Within r2SCAN+rVV10, Ca2 P2 Se6 in R-3, No. 148 is found to have a mean atomic volume of 26.8 Å3/atom. In experiments on Ca2 P2 Se6 (P21/c), the volume is 24.90 Å³/atom (diffraction). Be2Si2As3P in C2 was studied in r²SCAN, where its mean atomic volume equals 18.4 Å3/atom.